Calculations on TiZrBa2O6 in Fm-3m (under an applied pressure of 5 GPa) with PBE yield a static dielectric constant ε_0 of 98.2.
With r2SCAN, we obtain for Ti2SrBaO6 in Cm ((001) in-plane biaxial strain of +4.5%) a static dielectric constant ε_0 of 32.5. When unstrained Ba0.5Sr0.5TiO3 (alloy, Pm-3m) is measured, the static permittivity is 1077 (RLC bridge at 1 kHz).